Calculated properties

rhombohedral Li2Hg2PSb (space group R3m) (uniaxially strained by -1% along [1-100]) was studied in DFT-r2SCAN, where its mean density of states in a window of roughly ±0.2 eV centred on E_F equals 0.064 states/eV per atom, its strain energy equals 0.396 meV/atom and its σ (uniaxial, tension positive) equals -0.579 GPa.

tetragonal SrVNO2 (space group P4mm) was studied in DFT-PBEsol, where its formation energy from the elements equals -2.22 eV atom⁻¹.

La5Nb2O12 (space group C2/m) was studied in MACE-MPA-0 (machine-learned potential), where its formation energy from the elements equals -3.41 eV atom⁻¹.

Within DFT-PBEsol, orthorhombic Al2B3N5 (space group Imm2) (P = 3 GPa) (remark: without LO-TO splitting) is found to have a highest optical phonon frequency at Γ of 1048 cm-1.

Within DFT-PBEsol, hexagonal TaPdGe (space group P-6m2) is found to have a volume of 15.4 Å3/atom.

rhombohedral Pb2ZrHfO6 (space group R3m) was studied in DFT-PBEsol, where its formation energy from the elements equals -2.55 eV atom⁻¹.

Within SevenNet-l3i5 (machine-learned potential), trigonal ordered Zn0.5Hg0.5Te (space group P3m1) ((11-20) in-plane biaxial strain of -1.5%) is found to have a lowest zone-center optical phonon frequency (negative if imaginary) of 17.50 cm-1.

rhombohedral Ti2GaN (space group R-3m) (P = 5 GPa) was studied in DFT-PBEsol (remark: without LO-TO splitting), where its highest optical phonon frequency at Γ equals 635 cm-1.

Within vdW-DF-cx, orthorhombic Rb4AuBr3 (space group Cmmm) (remark: without LO-TO splitting) is found to have a highest optical phonon frequency at Γ of 96 cm-1.

Within rev-vdW-DF2, TiP-type ZrAs ([11-20], [0001] shear strain component = +1.8%) is found to have a theoretical band gap E_g of 0.00 eV. Experiment gives unstrained ZrAs (P63/mmc) a band gap of 0 eV (metallic, no gap).

tetragonal TaMo5Pt2 (space group P-4m2) was studied in PET-OMat-S (machine-learned potential), where its modulus of rigidity (Hill average) equals 75.37 GPa, its isotropic Young's modulus in the Voigt–Reuss–Hill (VRH) scheme equals 204.7 GPa, its elastic stiffness coefficient c11 equals 393.1 GPa, its elastic stiffness coefficient c12 equals 172.4 GPa, its elastic stiffness coefficient c13 equals 159.3 GPa and its elastic stiffness coefficient c33 equals 390.6 GPa.

Within DFT-HSE06, tetragonal ZrNiGe2 (space group P4/nmm) is found to have a mean density of states in a window of roughly ±0.2 eV centred on E_F of 0.418 states/eV per atom, a modulus of rigidity (Hill average) of 70.87 GPa, an isotropic Young's modulus in the Voigt–Reuss–Hill (VRH) scheme of 179.3 GPa, an elastic stiffness coefficient c11 of 205.9 GPa, an elastic stiffness coefficient c12 of 58.76 GPa and an elastic stiffness coefficient c13 of 107.8 GPa.

Within DFT (LDA), NaLiGa2Te4 (space group I-4) is found to have a m_h* (harmonic average over directions) of 0.376 m_e.

rhombohedral Ge8SSe3Te4 (space group R-3m) was studied in DFT-PBEsol, where its lowest zone-center optical phonon frequency (negative if imaginary) equals -110.3 cm-1.

Within DFT-HSE06, hexagonal Mg3In (space group P63/mmc) (in the unit cell of Ti3In) is found to have a mean density of states in a window of roughly ±0.2 eV centred on E_F of 0.356 states/eV per atom.

orthorhombic Pb3HgSTe3 (space group Amm2) was studied in DFT-PBEsol, where its theoretical E_g^dir equals 0.437 eV.

cubic In4BiP3 (space group P-43m) was studied in DFT-PBEsol, where its volume equals 28.2 Å3/atom.

Ti2Ru3P2 (space group R3m) was studied in DFT-r2SCAN (remark: without LO-TO splitting), where its highest optical phonon frequency at Γ equals 329 cm-1.

La2SnN (space group R-3m) was studied in BEEF-vdW, where its volume equals 25.6 Å3/atom.

tetragonal ZrAuGa2 (space group P4/mmm) was studied in DFT-r2SCAN, where its formation energy from the elements equals -0.56 eV atom⁻¹.

cubic LiCa4B3N6 (space group Im-3m) was studied in DFT-PBEsol, where its lowest zone-center optical phonon frequency (negative if imaginary) equals 137.8 cm-1.

monoclinic SnSi4GeC4 (space group Cm) was studied in DFT (LDA), where its mean density of states in a window of roughly ±0.2 eV centred on E_F equals 0.087 states/eV per atom.

cubic Ti3In (space group Pm-3m) was studied in vdW-DF (remark: doubtful: it includes the strain energy of another functional's geometry), where its formation energy from the elements equals -0.05 eV atom⁻¹.

CaFeBiHfO6 (space group R3) was studied in DFT-r2SCAN (remark: not the ground state), where its volume equals 13.3 Å3/atom.